Computed values

At the r2SCAN+rVV10 with independent particles and HSE06's gap level, chalcopyrite CdGeAs2 (on the r2SCAN+rVV10 structure) shows an electronic dielectric constant of 13.2. As measured, it has an electronic permittivity of 12.405 (chalcopyrite, in the basal plane).
According to r2SCAN+D3, BiTeI (space group P3m1) has an electronic dielectric constant of 10.4. As measured, it has an electronic permittivity of 19 (in the basal plane).